Simulation summary

At the rev-vdW-DF2 level, LaPt in Cmcm shows a lattice constant a of 3.956 Å, a lattice constant b of 11.108 Å and a cell parameter along the c axis of 4.548 Å. In the lab, it shows a = 3.974, b = 11.037, c = 4.558 Å (on the paper's own axes).
At the HSEsol level, indium sesquitelluride in Imm2, orthorhombic shows a lattice constant a of 4.354 Å, a lattice constant b of 13.097 Å and a cell parameter along the c axis of 6.175 Å.